We ran r2SCAN meta-GGA on ordered In0.25Al0.75N (Pmm2, #25) (remark: without LO-TO splitting) and found that its ω_max(Γ) is 755 1/cm.

We ran AM05 on MgCu2Ga (P4/mmm, #123) (shear strain of +3.6% between the [100] and [001] directions) (remark: without LO-TO splitting) and found that its ω_max(Γ) is 316 1/cm.

We ran GGA-PBEsol on Zr2AlSiGe (Imm2) (remark: without LO-TO splitting) and found that its ω_max(Γ) is 415 1/cm.

We ran HSE06 hybrid DFT on MgBe5S2Te4 (P3m1, #156) (+3% [0001] uniaxial strain, lateral dimensions fixed) (remark: without LO-TO splitting) and found that its ω_max(Γ) is 587 1/cm.

When diiron carbide (I4/mcm, #140) is calculated with r2SCAN meta-GGA (remark: without LO-TO splitting), the ω_max(Γ) is 456 1/cm.

When NaCaLaH6 (P3, #143) is calculated with HISS (remark: without LO-TO splitting), the ω_max(Γ) is 1174 1/cm.

When LuNi2Si2 (I4/mmm) is calculated with HSE06 hybrid DFT (remark: without LO-TO splitting), the ω_max(Γ) is 418 1/cm.

We ran HSE06 hybrid DFT on Si5C3Ge2 (I-4m2, #119) (remark: without LO-TO splitting) and found that its ω_max(Γ) is 748 1/cm.

We ran GGA-PBEsol on Li5NBr2 (Immm) (remark: without LO-TO splitting) and found that its ω_max(Γ) is 661 1/cm.

We ran HSE06 hybrid DFT on Ta3Pd2 (I4/mmm, #139) (-1% biaxial strain parallel to (001)) (remark: without LO-TO splitting) and found that its ω_max(Γ) is 200 1/cm.

When WPt3 (P63/mmc, #194) is calculated with GGA-PBEsol (remark: without LO-TO splitting), the ω_max(Γ) is 195 1/cm.

When CsInCl2 (R-3m) (on the lattice of CsInBr2) is calculated with r2SCAN meta-GGA (remark: without LO-TO splitting), the ω_max(Γ) is 118 1/cm.

When ZnRuGa (Pmmm) is calculated with r2SCAN meta-GGA (remark: without LO-TO splitting), the ω_max(Γ) is 302 1/cm.

When In6PAs5 (P-4m2) is calculated with GFN1-xTB (tight binding) (remark: without LO-TO splitting), the ω_max(Γ) is 335 1/cm.

When YFe2Ga2C (P4/mmm) (+3% biaxial strain in the (001) plane, other dimensions held) is calculated with r2SCAN meta-GGA (remark: without LO-TO splitting), the ω_max(Γ) is 418 1/cm.

When TiNH (F-43m) is calculated with MACE-MPA-0 (machine-learned potential) (remark: without LO-TO splitting), the ω_max(Γ) is 1103 1/cm.

When Mg2RuIn (P63/mmc, #194) is calculated with MACE-MPA-0 (machine-learned potential) (remark: without LO-TO splitting), the ω_max(Γ) is 263 1/cm.

When B19 MoRh is calculated with HISS (remark: without LO-TO splitting), the ω_max(Γ) is 231 1/cm.

We ran r2SCAN meta-GGA on CdMg2S2Se (Imm2, #44) (remark: without LO-TO splitting) and found that its ω_max(Γ) is 340 1/cm.

We ran optB86b-vdW on Hf2MoIn (P4/mmm, #123) (remark: without LO-TO splitting) and found that its ω_max(Γ) is 193 1/cm.

We ran PET-MAD-S 1.6+D3(BJ) (machine-learned potential) on KBaHgSb (F-43m) (remark: without LO-TO splitting) and found that its ω_max(Γ) is 127 1/cm.

When YMoN3 (Ama2) is calculated with PET-OMat-S (machine-learned potential) (remark: without LO-TO splitting), the ω_max(Γ) is 893 1/cm.

When Ag2CdGeS2Se2 (Fmm2, #42) is calculated with GGA-PBEsol (remark: without LO-TO splitting), the ω_max(Γ) is 339 1/cm.

We ran PET-OMAD-S+D3(BJ) (machine-learned potential) on 2H-tungsten diselenide (P63/mmc, #194) (shear strain of +4.5% between the [11-20] and [0001] directions) (remark: without LO-TO splitting) and found that its ω_max(Γ) is 313 1/cm. In experiments on unstrained WSe2 (P63/mmc), the highest zone-centre phonon is 310 cm⁻¹ (resonant Raman scattering).

We ran SevenNet-0 (machine-learned potential) on Ca3LaFe4C4 (I4mm) (-1.5% biaxial strain in the (100) plane) (remark: without LO-TO splitting) and found that its ω_max(Γ) is 477 1/cm.

When CdCuOS (P4/nmm, #129) (-1.5% biaxial strain parallel to (100)) is calculated with GGA-PBEsol (remark: without LO-TO splitting), the ω_max(Γ) is 593 1/cm.

We ran GGA-PBEsol on MgCN2 (R-3m) (-2% biaxial strain in the (0001) plane) (remark: without LO-TO splitting) and found that its ω_max(Γ) is 2166 1/cm.

When Sr2K2NiO2Te2 (I4/mmm) is calculated with GGA-PBEsol (remark: not the ground state; without LO-TO splitting), the ω_max(Γ) is 308 1/cm.

When SrCl2 (P-3m1) is calculated with r2SCAN+D3(BJ) (remark: without LO-TO splitting), the ω_max(Γ) is 180 1/cm.

When SrNbNO2 (P4mm) (+3% shear strain between [100] and [001]) is calculated with r2SCAN meta-GGA (remark: without LO-TO splitting), the ω_max(Γ) is 835 1/cm.

We ran GGA-PBEsol on C15b MgYNi4 (remark: without LO-TO splitting) and found that its ω_max(Γ) is 310 1/cm.

We ran MACE-MPA-0 (machine-learned potential) on SrAgZn2Al (Imm2, #44) (remark: without LO-TO splitting) and found that its ω_max(Γ) is 209 1/cm.